[DFT-PBE] cubic PTO [#221]: elastic Debye temperature = 480.3 K; vs lab value: PbTiO3 (P4mm): Debye temperature = 337 K (polycrystal, calorimetric, specific heat)
[PET-MAD-S 1.6 (machine-learned potential)] trigonal Y2InN3 [#164], with the lattice vectors of Sc2InN3: elastic constant C44 = 173.0 GPa, Poisson's ratio (Hill average) = 0.287, longitudinal speed of sound in a polycrystal = 8.186 km/s, transverse speed of sound in a polycrystal = 4.474 km/s, elastic Debye temperature = 654.4 K
[DFT-PBEsol] zinc-blende aluminium phosphide [#216], with the lattice vectors of GaP: mean electron mass = 0.31 m_e
[DFT-PBEsol] tetragonal CaFCl [#129], with the lattice vectors of SrFCl: lowest optical phonon at the zone centre (negative if imaginary) = 74.18 cm⁻¹
[DFT-PBEsol] tetragonal PbSiGe2 [#115], uniaxial strain ε = +1% along [110]: mean transverse strain = -0.320 %
[PET-OMAD-S (machine-learned potential)] tetragonal Ba2ZrNbO6 [#123]: volume = 14.1 Å³/atom
[DFT-r2SCAN] monoclinic ZrTiPd2Si4 [#6], biaxial ε∥ = +2%, (100) plane: lattice constant a = 4.875 Å, lattice constant b = 3.608 Å, lattice constant c = 7.291 Å, density = 6.017 g/cm³, mean distance to the nearest neighbour = 2.455 Å, shortest distance from Ti to its first shell of neighbours = 2.567 Å
[PET-OMat-S (machine-learned potential)] tetragonal PtNi3Si4 [#99]: energy of formation = -0.46 eV/atom
[MACE-MPA-0 (machine-learned potential)] trigonal In2GaAlN4 [#156]: volume = 13.6 Å³/atom
[LAK] rhombohedral thallium bismuth selenide [#166], at 3 GPa: hole mass (harmonic mean over directions) = 0.202 m_e
[DFT-PBE] monoclinic FeNbS4 [#6] (remark: doubtful: it includes the strain energy of another functional's geometry): energy of formation = -0.68 eV/atom
[DFT-PBE] CsCl-type ZrRu, biaxially strained by +2.4% in the (001) plane, cell otherwise fixed: density of states within about 0.2 eV of the Fermi level = 0.346 states/eV per atom, mean Fermi velocity = 5.872 10⁵ m/s, energy relative to the unstrained cell = 27.42 meV/atom, mean in-plane stress, positive in tension = 9.819 GPa
[DFT-PBEsol] TaVSe5 [I4mm], at 4 GPa: change in volume = -9.171 %
[DFT-PBEsol] orthorhombic palladium monosilicide, biaxial ε∥ = +3%, (010) plane: longest distance from Pd to its first shell of neighbours = 2.948 Å, strain normal to the (010) plane = -5.065 %
[EAM (force field)] PtPdFe2 [C2/m]: lowest optical phonon at the zone centre (negative if imaginary) = 95.02 cm⁻¹
[SevenNet-0 (machine-learned potential)] Mn3S2Te [P3m1] (remark: not the ground state): shear modulus (Hill average) = 15.23 GPa, Young's modulus (Hill average) = 41.86 GPa, elastic constant C11 = 78.66 GPa, elastic constant C12 = 45.89 GPa, elastic constant C13 = 42.29 GPa, elastic constant C33 = 80.27 GPa
[DFT-PBEsol] Mg8S7Se [P3m1], +0.5% uniaxial strain along [0001]: hole mass (harmonic mean over directions) = 0.700 m_e, energy relative to the unstrained cell = 0.117 meV/atom, uniaxial stress, positive in tension = 0.334 GPa
[rev-vdW-DF2] 1T-chromium diselenide, biaxial ε∥ = -1.5%, (0001) plane: strain normal to the (0001) plane = 1.650 %
[DFT-PBEsol] Ga6AlAs7 [R3m], -1.5% uniaxial strain along [1-100]: mean electron mass = 0.04 m_e
[DFT-PBE] cubic Fe6AlSbN2 [#225]: volume = 11.5 Å³/atom
[DFT-PBE] orthorhombic Hf2TiMoSi4 [#47]: energy of formation = -0.35 eV/atom
[DFT-PBE] trigonal carbon dioxide [#152]: computed band gap = 6.15 eV
[DFT-PBEsol] Ga2NAs [R3m]: volume = 16.6 Å³/atom
[PBE+U] RbNiSn3O8 [Cm]: energy of formation = -1.85 eV/atom